Computed values

| crystal | space group | measured | theory | remark | enthalpy of formation [eV per atom] |
|---|---|---|---|---|---|
| Au3NbSe3Te | R3m | - | MS1 | - | -0.37 |
| HfAuCuAl | F-43m | - | hybrid DFT (HSE06) | - | -0.42 |
| W2ZnO4 | Fd-3m | - | AM05 | doubtful: it includes the strain energy of another functional's geometry | -1.18 |
| Ti2TaCu | P4/mmm | - | optB88-vdW | doubtful: it includes the strain energy of another functional's geometry | -0.01 |
| PbCdSeTe | R3m | - | SCAN | doubtful: it includes the strain energy of another functional's geometry | -0.46 |
| Co3PtMn4 | Im-3m | - | hybrid DFT (HSE06) | doubtful | -0.27 |
| BaIrNiCu | R3m | - | DFT (LDA) | - | -0.08 |
| TaRu5Al4 | P4/mmm | - | PET-OMat-S (machine-learned potential) | - | -0.63 |
| Mg2ZnSeTe2 | I-4m2 | - | DFT (r2SCAN) | - | -1.01 |
| TiCu2Ag | P4mm | - | MS2 | doubtful: it includes the strain energy of another functional's geometry | 0.04 |
| Ge4CuSSe4 | R3m | - | DFT-PBEsol | - | -0.21 |
| LuPO4 | P4/nbm | LuPO4 (I41/amd): formation enthalpy -3.378 eV/atom (powder, 298.15 K, oxide-melt solution calorimetry) | DFT-PBEsol | - | -2.93 |
| YPd2Si2 | I4/mmm | - | PET-OMAD-S (machine-learned potential) | - | -1.02 |
| Ca4Sn2TeSe5 | C2/m | - | DFT-PBEsol | - | -1.41 |
| Ba2MgH6 | Fm-3m | - | DFT-PBEsol | - | -0.49 |
| ScInN2 | P-3m1 | - | DFT (r2SCAN) | - | -1.07 |
| Zr2Ti4CuAgN2 | I4/mmm | - | rev-vdW-DF2 | doubtful: it includes the strain energy of another functional's geometry | -0.85 |
| Al6GaN3As4 | R3m | - | r²SCAN+SOC | - | -0.53 |
| BaSn2Te3 | C2/c | - | DFT-PBEsol | - | -0.66 |
| LuIr2Al3 | P6/mmm | - | DFT-PBEsol | - | -0.78 |
| Cu3Ag3Al2 | P-62m | - | optB88-vdW | doubtful: it includes the strain energy of another functional's geometry | -0.07 |
| Sc2InAlN4 | P3m1 | - | SevenNet-l3i5 (machine-learned potential) | - | -1.11 |
| Zn3PI3 | Pm | - | MS-PBEl | doubtful: it includes the strain energy of another functional's geometry | -0.42 |
| TaNb3Ni2 | Fmm2 | - | DFT (r2SCAN) | - | -0.19 |